Calculated properties

Compound  Symmetry  Theory  Result  experimental value
Bi₂Sn₃Se₃  Pm3̄m, #221  r²SCAN+rVV10  E_form -0.21 eV per atom  -
(301)-oriented ordered Hg₀.₂Zn₀.₈Se surface  C2, #5  r²SCAN+rVV10  specific surface energy 0.48 J m-2  -
ZrPd2Pt  Cmcm  r2SCAN  magnetization M 0.00 μ_B/atom  -
Ti4Fe2Ru7Al  R-3m  r2SCAN  cell volume per atom 13.9 A^3/atom  -
Mg₃ZrO₅  C2/m, #12  r2SCAN  cell volume per atom 9.9 A^3/atom  -
(001)-oriented WRh surface  Pmma, #51  r2SCAN  specific surface energy 2.38 J m-2  -
anti-Ruddlesden-Popper Ca4Sb2O  I4/mmm  r²SCAN+rVV10  E_form -1.88 eV per atom  -
La2GaP  Cmcm  r2SCAN  mass density 5.48 g/cm^3; energy above the convex hull of competing phases 11 meV/atom; E_coh 4.77 eV per atom; total DOS at the Fermi energy 0.55 per eV per atom  -
Ca₂La₂O₅  C2/c, #15  the learned potential PET-MAD, at its own relaxed structure and not DFT's  volume V after geometry optimisation with a machine-learned force field 16.14 A^3/atom; ML-potential energy of formation for structures optimised with the same potential -3.327 eV per atom; ML-potential decomposition energy (negative if stable, all structures relaxed with the same potential) 152 meV/atom  -
chalcopyrite MgSnSb₂  -  HSE06  theoretical bandgap energy 1.02 eV  -
Mn₂MoO₆  P3̄1m, #162  r²SCAN+U  E_form -1.91 eV per atom  -
Fe4Ga2O9  C2/m  r2SCAN  E_form -1.78 eV per atom  -
ScMgAg  Pnma, #62  r2SCAN  cell volume per atom 20.3 A^3/atom  -
FeAl2B2  P4/mbm  r2SCAN  G-modulus 135.3 GPa; elastic modulus 330 GPa  -
Tl₉BiTe₆  I4/m, #87  HSE06  theoretical bandgap energy 0.77 eV  -
Bi₂CoMnO₆  C2/c, #15  r²SCAN+U  largest site-resolved magnetic moment 2.75 μB; μ0M 0.59 T; E(lowest non-FM order) − E(FM) 7 meV per magnetic atom  -
LiMn₂Ga  Fm3̄m, #225  r2SCAN  cell volume per atom 14.3 A^3/atom  -
Cd₂AlSbSe₂  R3m, #160  r²SCAN+rVV10  E_form -0.58 eV per atom  -
Fe₂VO₅  C2/c, #15  r²SCAN+U  maximum altermagnetic spin splitting 0.45 eV; average altermagnetic spin splitting 0.166 eV; energy gain of the most stable altermagnetic configuration over the lowest non-altermagnetic one 19.5 meV per magnetic atom  -
CoF₂ (cobalt difluoride)  P4₂/mnm, #136  r²SCAN+U  largest site-resolved magnetic moment 2.64 μB; μ0M 0.00 T; E(lowest non-FM order) − E(FM) -12 meV per magnetic atom  ordered moment = 2.57 μB (rutile, powder, for Co, neutron diffraction)
La₃Hf₄N₃  R3, #146  r2SCAN  magnetization M 0.00 μ_B/atom  -
ordered Cd₀.₇₅Zn₀.₂₅O  R3̄m, #166  r2SCAN  bulk modulus B0 157 GPa  -
Mn3SiSe5  C222  r²SCAN+rVV10  largest site-resolved magnetic moment 4.25 μB; μ0M 0.00 T; E(lowest non-FM order) − E(FM) -116 meV per magnetic atom  -
Bi₂PoTeSe  R3̄m, #166  r²SCAN+rVV10  cell volume per atom 33.5 A^3/atom  -